Co3CuPtNi3 (space group Fmmm) was studied in MACE-MPA-0 (machine-learned potential), where its G_Hill equals 98.65 GPa, its E_VRH equals 253.8 GPa, its Poisson's ratio (Hill) equals 0.286, its polycrystalline longitudinal elastic wave velocity v_l equals 5.536 km s⁻¹, its transverse elastic wave velocity in the polycrystal equals 3.031 km s⁻¹ and its Debye temperature from elastic wave velocities equals 441.7 K.
Within PET-MAD-S 1.6 (machine-learned potential), stannite copper cadmium tin selenide is found to have a mean atomic volume of 24.6 Å^3/atom. In the lab, it shows a volume of 24.26 Å³/atom (diffraction).